Simulation summary

Formula; Space group; System; Theory; Remark; Result; measured
Sr2NiGa5Si; Cmcm, orthorhombic; -; DFT-r2SCAN; -; "energy relative to the most stable decomposition products 68 meV per atom; total density of states (TDOS) at EF 0.37 per eV per atom"; -
Li3BaHoO4; Pc, monoclinic; -; DFT-r2SCAN; 4f levels left out; computed electronic band gap 4.29 eV; -
Au2Ga; Pnma, orthorhombic; -; DFT-r2SCAN; -; average volume per atom 18.3 Å3/atom; Au2Ga (Cmc21): volume = 16.81 Å³/atom (diffraction)
LiRhS2; Fd-3m; -; r2SCANh; -; magnetic moment per atom 0.00 Bohr magnetons per atom; -
Hg2ZnSe2I2; C2, monoclinic; -; DFT-r2SCAN; -; magnetic moment per atom 0.00 Bohr magnetons per atom; -
Mn2PtN; P63/mmc, hexagonal; -; DFT-r2SCAN; -; computed electronic band gap 0.00 eV; -
PtB; P63/mmc, hexagonal; -; DFT-PBEsol; -; average volume per atom 10.8 Å3/atom; volume = 9.91 Å³/atom (diffraction)
CdZn3O4; I-42m, tetragonal; -; DFT-HSE06; -; computed minimum direct energy gap 1.89 eV; CdZn3O4 (alloy, P63mc): band gap = 2.46 eV (film, near-band-edge luminescence)
Sc2GeSe5; P1, triclinic; -; r2SCAN+rVV10; -; energy relative to the most stable decomposition products 20 meV per atom; -
BaCeCl5; C2/c, monoclinic; -; r2SCAN+U; the magnetic order is undecided; "maximum atomic magnetic moment μ_max 0.99 μ_B; magnetization 0.06 T; energy by which FM order is favored over the best competing order 0.0 meV per magnetic atom"; -
Bi3MnFe3ThO12; R3, rhombohedral; -; DFT-r2SCAN; -; "ρ 8.40 g/cc; cohesion energy 5.08 eV per atom"; -
Be4Al4C5; P-3m1, trigonal; -; the RPA on formation and cohesion (on r2SCAN's orbitals); -; "RPA energy of formation ΔEf -0.28 eV per atom; RPA atomization energy per atom 4.99 eV per atom"; -
V4SiAs4; Pmmn, orthorhombic; -; r2SCAN+rVV10; -; "ρ 6.68 g/cc; energy relative to the most stable decomposition products 87 meV per atom; cohesion energy 4.61 eV per atom; total density of states (TDOS) at EF 0.31 per eV per atom"; -
PtSiSb2; Pca21, orthorhombic; -; r2SCAN+rVV10; -; average volume per atom 21.9 Å3/atom; -
Cr6Ru; R-3, rhombohedral; -; DFT-r2SCAN; -; "maximum atomic magnetic moment μ_max 2.53 μ_B; magnetization 0.00 T; magnitude of the spin polarization at the Fermi level 0.00 %; energy by which FM order is favored over the best competing order -279 meV per magnetic atom"; -
AuPS4; P-1, triclinic; scheme: MBD-FI, parts: chains; HSE06+MBD-FI; -; interchain binding energy (HSE06+MBD-FI) 68 meV/Å; -
CaCrC; P63/mmc, hexagonal; double counting: fixed, bands: pbesol, kelvin: 600; PBEsol+DMFT at 600 K with a fixed double counting; -; magnetic-ion character at the poorer band edge in DMFT, set to 0 if gapless or if a wide band determines the gap 0.00 %; -
BiNbO4; C2221, orthorhombic; -; DFT-r2SCAN; -; average volume per atom 18.0 Å3/atom; BiNbO4 (P-1): volume = 13.55 Å³/atom (diffraction)
Mn2IrO4(O2); Pm, monoclinic; -; r2SCAN+U; -; "ρ 5.52 g/cc; energy relative to the most stable decomposition products 486 meV per atom; total density of states (TDOS) at EF 0.13 per eV per atom"; -
Gd3Ni2Pb; I4cm, tetragonal; -; DFT-r2SCAN; -; "ρ 9.57 g/cc; energy relative to the most stable decomposition products 82 meV per atom; cohesion energy 4.44 eV per atom; total density of states (TDOS) at EF 0.67 per eV per atom"; -
Be2TeSe; Pmn21, orthorhombic; -; r2SCAN+rVV10; -; average volume per atom 19.6 Å3/atom; -
Na2CN2; C2/m; -; DFT-r2SCAN; -; "ρ 2.24 g/cc; energy relative to the most stable decomposition products -161 meV per atom; cohesion energy 4.45 eV per atom"; -
Sr2Cu3Co2N3; Pc, monoclinic; -; DFT-r2SCAN; -; "maximum atomic magnetic moment μ_max 1.68 μ_B; magnetization 0.01 T; magnitude of the spin polarization at the Fermi level 19 %; energy by which FM order is favored over the best competing order -105 meV per magnetic atom"; -
Al2Ge2O7; P-1, triclinic; -; DFT-r2SCAN; -; formation energy from the elements -2.47 eV per atom; -